Crystal & Symmetry & System & Method & Remark & Result & measured \\
\hline
Sr2NiMoO6 & I4/m & - & PET-OMat-S (machine-learned potential) & - & volume 13 Å³ per atom & volume 12.16 Å³/atom (diffraction) \\
Zr8Si7Ge & C2/m & - & GGA-PBEsol & - & volume 18 Å³ per atom & - \\
CaCu5-type SrCu5 & - & -3% biaxial strain parallel to (0001), zero out-of-plane strain & GGA-PBEsol & - & lowest optical phonon at the zone centre (negative if imaginary) 89.15 cm⁻¹ & - \\
SnSi3CGe3 & Amm2 & +2% uniaxial strain along [010], other dimensions held & SCAN & - & density of states within about 0.2 eV of the Fermi level 0.232 states/eV per atom & - \\
Mg2TiSn3O10 & Cm & +2.25% (001) biaxial strain & rigid-ion Morse (force field) & - & volume 13 Å³ per atom & - \\
IrCoSi2 & Pmn21 & - & LAK & - & density of states at the Fermi level 0.339 states/eV per atom & - \\
WCo3PtNi3 & P-4m2 & -2% uniaxial strain along [110] & GGA-PBEsol & - & volume 11 Å³ per atom & - \\
ScAlN2 & P3m1 & - & GGA-PBEsol & - & mean electron mass 1.03 electron masses & - \\
PbSnSTe & R3m & +2.4% biaxial strain parallel to (0001), zero out-of-plane strain & PW91 & - & theoretical band gap 0.2 eV & - \\
HfV2MoN4 & P2/m & - & LDA & doubtful: it includes the strain energy of another functional's geometry & energy of formation -1.6 eV per atom & - \\
beta-LiAlH4 & - & - & LAK & - & mean electron mass 0.57 electron masses & - \\
SbGaSe2Te & R3m & - & HSE03 & doubtful: the step to a band edge, which was taken from another method's bands, may not hold here & theoretical band gap 0.0 eV & - \\
GaSe & - & sheet & GGA-PBEsol & - & theoretical smallest direct gap 2.218 eV & - \\
Al2TeSe & R3m & - & PBE+D3 & - & volume 28 Å³ per atom & - \\
Pb3STe2 & Cmcm & - & PET-OMat-S (machine-learned potential) & - & energy of formation -0.4 eV per atom & - \\
ZnGePAs & R3m & +2% biaxial strain parallel to (0001), zero out-of-plane strain & vdW-DF-cx & - & theoretical band gap 0.0 eV & - \\